DFT results

r2SCAN gives a neutral Te vacancy (site 1 of 4) in MgZn3S2Te2 [P3m1] (48-atom cell) a mean outward displacement of first-shell atoms from the defect site of -0.457 Å and a maximum host-atom displacement of 0.617 Å.
HISS gives CaMg$_5$As$_4$(11$\bar{2}$0) surface [P$\bar{3}$m1, No. 164] (4.3 Å thin film) a calculated E$_{gap}$ of 2.04 eV.
r2SCAN-L predicts that Hf$_6$FeSe$_2$ [P31m, No. 157] has a N(E) within ~0.4 eV of E$_F$ of 0.659 states/eV per atom.
r2SCAN predicts that V4FeS4 [I4/m] has a magnetic moment of 0.21 μB per atom.
mBEEF gives CsAcS$_2$(11$\bar{2}$0) surface [R3m, No. 160] (6.6 Å thin film) a CBM depth below vacuum of 1.70 eV.
DD-RSH-CAM predicts that NaCaYF$_6$ [P3, No. 143] has a calculated largest energy gap near the Fermi level of 13.51 eV and a calculated energy of the lowest unoccupied state relative to the highest occupied state of 13.51 eV.
r2SCAN predicts that a substitutional indium impurity at the germanium site (InGe) in Sn$_2$GeSi$_2$ [P$\bar{1}$, No. 2] (substituted fraction x = 1/6) has an energy of substitution of 0.29 eV.
r2SCAN+D3(BJ) gives a two-dimensional crystal of HgTeCl [P$\bar{1}$, No. 2] (number of layers: 4) an ionisation energy of 5.52 eV.
PBEsol predicts that Ru substituting for Y (site 1 of 2) in cubic Y2O3 [Ia-3] (1 in 16) has a calculated largest energy gap near the Fermi level of 1.917 eV and a calculated energy of the lowest unoccupied state relative to the highest occupied state of 0.000 eV. When undoped Y2O3 (bixbyite, Ia-3) is measured, the band gap is 5.5 eV.
HSE06 predicts that Fe substituting for Pt in ZrPtIn5 [P4/mmm] (1 in 4) (remark: doubtful: it includes the strain energy of another functional's geometry) has an energy of substitution of 2.12 eV.
r2SCAN gives 2H-indium monoarsenide a unit-cell parameter a of 4.311 Å, a c lattice constant of 7.084 Å, a density ρ of 5.528 g/cm³, an average nearest-neighbor distance ⟨d$_{NN}$⟩ of 2.643 Å and an average distance from As to its 4 nearest neighbors of 2.645 Å. Measurements on it find a = 4.274 Å (wurtzite). Measurements on InAs (cubic, F-43m) find a density of 5.667 g/cm³ (300 K).
HLE16 predicts that K$_3$Cl$_2$I(11$\bar{2}$0) surface [P$\bar{3}$m1, No. 164] (9.2 Å thin film) has a CBM depth below vacuum of 1.57 eV.